Computed values

compound & space group & system & experimental value & method & remark & highest spin moment of any atom [μ_B] \\
\hline
GeCu2O4 & Fddd, no. 70 & (110) in-plane biaxial strain of +1% & unstrained GeCu2O4 (I41/amd): ordered moment = 0.89 μB (for Cu, 2 K, neutron powder diffraction) & DFT-LDA & - & 0.000 \\
ilmenite-type MgMnO3 & - & - & ordered moment = 2.527 μB (for Mn, 3 K, powder neutron diffraction) & optPBE-vdW & not the ground state & 2.757 \\